| Formula | Space group | System | Theory | Remark | Result | measured |
|---|---|---|---|---|---|---|
| ZrO2 | Pca21 | (010) surface, 10.1 Å film | SevenNet-l3i5+D3(BJ) (machine-learned potential) | - | specific surface energy 1.95 J m⁻² | ZrO2 (monoclinic, P21/c): mean surface energy 3.4 J/m² (surface enthalpy, anhydrous surface, averaged over facets, calorimetry on nanoparticles) |
| ZrSnS4 | Imma | neutral S vacancy (next to 1 Sn and 2 Zr), 24-atom cell, from the pure elements | GGA-PBEsol | - | formation energy 1.98 eV | - |
| Mg3Sb2As2P2 | Cmm2 | - | GGA-PBEsol | - | density of states N(E) averaged over approximately E_F ± 0.4 eV 0.262 states/eV per atom | - |
| tetragonal Sc4AlN5 | I4/mmm | (110) face, 8.8-Å-thick slab | GGA-PBEsol | - | specific surface energy 1.21 J m⁻² | - |
| monoclinic Pt3S2Se4 | C2/m | (010) face, 5.6-Å-thick slab | GGA-PBEsol | - | electron work function 5.49 eV | - |
| monoclinic ZnSnAsP | Cc | neutral vacant P site, 32 atoms/cell | r²SCAN | - | average outward relaxation of the first-neighbor shell around the defect 0.064 Å; maximum host-atom displacement Δr_max 0.499 Å | - |
| rhombohedral Li2TaNbO6 | R3 | Hg atom occupying a Li lattice site (site 2 of 2), 1-in-8 replacement | GGA-PBE | - | substitution energy E_sub 5.89 eV | - |
| In3AlGa2Se4Te2 | - | isolated sheet | r2SCAN+rVV10 | - | effective mass of electrons 0.22 m_e | - |
| CrB-type NbB | - | Se atom occupying a B lattice site, 1-in-14 replacement | GGA-PBE | doubtful: it includes the strain energy of another functional's geometry | substitution energy E_sub 3.91 eV | - |
| Bi3SbS3Te3 | - | neutral vacant S site (next to 5 Bi and 1 Sb) in a sheet, 20 atoms/cell | RPBE | doubtful | ionization energy 4.70 eV | - |
| trigonal PtSeTe | P3m1 | (11-20) face, 7.8-Å-thick slab | rev-vdW-DF2 | - | theoretical bandgap energy 0.00 eV | - |
| wurtzite ZnO | - | (10-10) face, 11.4-Å-thick slab | GGA-PBE | - | ionization energy 5.81 eV | ionisation energy 8 eV ((10-10) face) |
| Zn3SSe2 | Cmc21 | - | HSE06@PBE | - | theoretical bandgap energy 2.74 eV | - |
| tetragonal CaNi2O4 | I41/a | - | r²SCAN | - | average volume per atom 11.3 Å³ per atom | - |
| KYC4 | C2/m | - | HSEsol | - | theoretical bandgap energy 3.42 eV | - |
| orthorhombic AuGa | Pnma | (010) face, 3.7-Å-thick slab | r²SCAN | doubtful: it includes the strain energy of another functional's geometry | specific surface energy 0.91 J m⁻² | - |
| trigonal NbWCN | P3m1 | Hf atom occupying a W lattice site, 1-in-9 replacement | GGA-PBE | - | a 2.982 Å; c 5.550 Å; average bond length at the dopant site (6 nearest neighbors) 2.249 Å; volume change per atom 0.857 % | - |
| orthorhombic GeSi3O8 | Cmmm | P atom occupying an O lattice site (site 1 of 3), 1-in-16 replacement | HSE06@PBE | - | theoretical largest energy gap near the Fermi level 2.196 eV; theoretical HOMO-LUMO gap 2.196 eV; total magnetic moment per cell 1 μB; largest local magnetic moment (spin contribution) 0.342 μB | - |
| orthorhombic TiTaSi4 | Amm2 | neutral vacant Si site (site 3 of 4), 30 atoms/cell | GGA-PBEsol | - | density of states N(E) averaged over approximately E_F ± 0.4 eV 0.307 states/eV per atom | - |
| rhombohedral InAl4P3As2 | R3m | neutral As-on-P antisite (next to 4 Al), 40-atom cell, chemical potentials of the pure elements | r²SCAN | doubtful | formation energy 0.18 eV | - |
| rhombohedral AlBAs2 | R3m | (11-20) face, 3.7-Å-thick slab | revPBE+D3(BJ) | doubtful: it includes the strain energy of another functional's geometry | specific surface energy 0.81 J m⁻² | - |
| Ta | Im-3m | (110) surface, 16.4 Å film | GGA-PBEsol | doubtful: it includes the strain energy of another functional's geometry | specific surface energy 2.56 J m⁻² | Ta (Im-3m): mean surface energy 2.5 J/m² (solid-vapor, at the melting point) |
| tetragonal Sr2NiWO6 | I4/m | (100) face, 11.2-Å-thick slab | HSE | not the ground state | largest local magnetic moment (spin contribution) 1.686 μB | - |
| zinc-blende InSb | F-43m | (110) face, 9.3-Å-thick slab | r²SCAN | - | specific surface energy 0.43 J m⁻² | - |